First-principles data

1. U2RuC2 (space group I4/mmm): r2SCAN formation energy -0.3 eV/atom
2. Zr3Co3In3H2 (space group P-62m): r2SCAN formation energy -0.4 eV/atom
3. Mg3SbAs (space group Pnma): r²SCAN+rVV10 formation energy -0.6 eV/atom
4. CsNi2Se3 (space group R-3m): r²SCAN+rVV10 formation energy -0.7 eV/atom
5. Li6Sn (space group R-3m): PBE formation energy -0.2 eV/atom
6. CaCo3O5 (space group Cmcm): r²SCAN+U formation energy -1.6 eV/atom
7. TaGeAs (space group P4/nmm): r2SCAN formation energy -0.4 eV/atom
8. Li2NiBN (space group P4/nmm): PBE formation energy -0.6 eV/atom
9. MnCu4Sb2 (space group R-3m): r²SCAN+rVV10 formation energy 0.1 eV/atom
10. Mn3Rh4Sb3 (space group P-3m1): r²SCAN+rVV10 formation energy -0.5 eV/atom
11. CuGaS2 (space group Pmc21): r2SCAN formation energy -0.7 eV/atom
12. Li3In2GaSn3 (space group Imm2): r2SCAN formation energy -0.3 eV/atom
13. Ca3OsH6 (space group Cmc21): r2SCAN formation energy -0.6 eV/atom
14. C2N4TeS (space group Cm): r²SCAN+D4 formation energy 0.4 eV/atom
15. ZrFeSb (space group Pnma): r2SCAN formation energy -0.4 eV/atom
16. WICl2 (space group Ama2): r²SCAN+U formation energy -0.7 eV/atom
17. MgHfTa2O6 (space group P1): PBE formation energy -2.5 eV/atom
18. CoMo3N4 (space group P-3m1): PBE formation energy -0.3 eV/atom
19. Be2Ga2O5 (space group C2/c): r2SCAN formation energy -2.4 eV/atom
20. LaNiSiH (space group P4/nmm): r2SCAN formation energy -0.8 eV/atom
21. Ti3Ni (space group Pm-3n): PBE formation energy -0.2 eV/atom
22. Ca2Si3 (space group P3m1): r2SCAN formation energy -0.2 eV/atom
23. LiMo2NS3 (space group Pm): r²SCAN+rVV10 formation energy -1.0 eV/atom
24. ScAuAl (space group P-62c): r2SCAN formation energy -0.8 eV/atom
25. Ti3B8P6 (space group P-3m1): PBE formation energy -0.6 eV/atom
26. PdAl2S4 (space group Fddd): r2SCAN formation energy -0.9 eV/atom
27. LaThAl2 (space group Pmmn): PBEsol formation energy -0.3 eV/atom
28. FeRuF8 (space group C2/m): r²SCAN+U formation energy -2.2 eV/atom
29. Fe3GaTe2 (space group P63/mmc): PBE formation energy -0.1 eV/atom
30. Cs2CdI4 (space group P21/m): PBE formation energy -1.2 eV/atom
31. Ni2SiO4 (space group Fd-3m): r²SCAN+U+rVV10 formation energy -2.0 eV/atom [experiment: formation enthalpy -1390 kJ/mol (powder, 298.15 K)]
32. rock-salt LiBr, NM calculation: r²SCAN+rVV10 formation energy -1.7 eV/atom [experiment: LiBr (NaCl type, Fm-3m): formation enthalpy -83.9 kcal/mol (298 K)]